Calculated properties

Formula & Space group & Case & Functional & Result & experimental value \\
\hline
indium gallium telluride (InGa4Te7) & Pmn2_1 & substitutional Cd impurity at the Ga site (site 2 of 2), 1 in 8 & r2SCAN & ΔE_sub 0.00 eV & - \\
MoS3SeV & Pmm2 & neutral Mo-on-vanadium antisite defect (next to 2 S and 4 Se), 24-atom cell & r2SCAN+D3(BJ) & electronic density of states near the Fermi level (within about 0.4 eV) 0.439 states/eV per atom & - \\
ScHfRhCo & F-43m & - & MACE-MPA-0 (machine-learned potential) & polycrystalline longitudinal elastic wave velocity v_l 4.678 km s⁻¹; polycrystalline transverse sound velocity 2.264 km s⁻¹; elastic-constant Debye temperature T_D 298.4 K & - \\
intermetallic Ta5TiFe2 & P-4m2 & - & r2SCAN-L & theoretical VBM–CBM gap 0.00 eV & - \\
zirconium iridium phosphide (ZrIrP) & P31m & substitutional Ru impurity at the Ir site, 1 in 9 & HSE06 & ΔE_sub -0.39 eV & - \\
aluminum niobium oxide (AlNbO4) & P2/c & (001) surface, 7.3 Å film & PBEsol & electron affinity 3.96 eV & - \\
intermetallic Rh2ZnIn2(100) surface & P4/mbm & 13.0 Å film & PBEsol & electronic density of states near the Fermi level (within about 0.2 eV) 0.477 states/eV per atom & - \\
intermetallic Ir4Cu & I4/m & - & LDA & theoretical VBM–CBM gap 0.00 eV & - \\
AgInS2 & Pmn21 & - & PET-OMat-S (machine-learned potential) & volume per atom 25.7 Å³/atom & AgInS2 (R-3m): volume = 19.76 Å³/atom (diffraction) \\
SSc4Se2Sn & Imma & - & PBEsol & electronic density of states near the Fermi level (within about 0.4 eV) 0.457 states/eV per atom; shear modulus (VRH average) 47.18 GPa; VRH-averaged elastic modulus E 119.4 GPa; enthalpy of mixing ΔH_mix from the Cmmm end members Sc4SnSe3 and Sc4SnS3 22.47 meV/atom; Poisson's ratio ν_H in the Hill approximation 0.265; polycrystalline longitudinal elastic wave velocity v_l 5.432 km s⁻¹ & - \\
L21 GaNi2Sc & - & neutral Ni-on-Sc antisite defect, 32-atom cell & PBEsol & electronic density of states near the Fermi level (within about 0.4 eV) 0.660 states/eV per atom & - \\
hafnium zirconium niobium nitride (HfZr2NbN4) & R-3m & (11-20) surface, 4.8 Å film & r2SCAN+SOC & E_vac − E_F 3.34 eV & - \\
lead telluride (PbTe2) & I4/mcm & (100) surface, 6.9 Å film & PBEsol & E_vac − E_F 4.76 eV & - \\
AgCuHgGeTe4 & I-4 & neutral Ge-on-Ag antisite, 32-atom cell & mBEEF & theoretical electronic gap between occupied and empty levels 0.000 eV & - \\
intermetallic Ca3Mg7Ag4 & C2/m & neutral Mg monovacancy (site 3 of 4), 42-atom cell & HSE06 & electronic density of states near the Fermi level (within about 0.4 eV) 0.439 states/eV per atom & - \\
MgRh2Bi4 & R-3m & Ag substituting for Mg, 1 in 4 & MS-B86bl & electronic density of states near the Fermi level (within about 0.4 eV) 0.547 states/eV per atom & - \\